When tetragonal Pb3Mg3S2Se4 [P4mm] is calculated with DFT (PBE), the V/N is 25 Å³ per atom. When orthorhombic Ta3S2 [Aem2] is calculated with CHGNet 0.3.0 (machine-learned potential), the V/N is 18 Å³ per atom. In the lab, it shows a volume of 18.05 Å³/atom (diffraction). When LiAu2CuSe2 [P-6m2] is calculated with PET-OMAD-S (machine-learned potential), the V/N is 16 Å³ per atom. We ran Tersoff (force field) on wurtzite SiGe [P6_3mc] (+2.4% biaxial strain in the (10-10) plane) and found that its V/N is 22 Å³ per atom. We ran PET-OMat-S (machine-learned potential) on rhombohedral KTiSe2 [R3m] and found that its V/N is 25 Å³ per atom. We ran DFT (r2SCAN) on hexagonal In2Bi [P6/mmm] and found that its V/N is 29 Å³ per atom. When hexagonal Hf3TiAl2C2 [P-6m2] is calculated with DFT (r2SCAN), the V/N is 16 Å³ per atom. When spinel CoRh2O4 (+1% biaxial strain in the (001) plane) is calculated with DFT (r2SCAN), the V/N is 11 Å³ per atom. When PbHfO2S [P4/mmm] (at 15 GPa) is calculated with optB88-vdW, the V/N is 16 Å³ per atom. When orthorhombic Ga2AlAs3 [Imm2] (-0.75% biaxial strain in the (001) plane) is calculated with PET-OMAD-S (machine-learned potential), the V/N is 23 Å³ per atom. We ran rev-vdW-DF2 on monoclinic Nb3Ir3SnGeSi2 [Pm] and found that its V/N is 17 Å³ per atom. When trigonal WMoS2Se2 [P3m1] is calculated with PET-OMAD-S+D3(BJ) (machine-learned potential), the V/N is 18 Å³ per atom.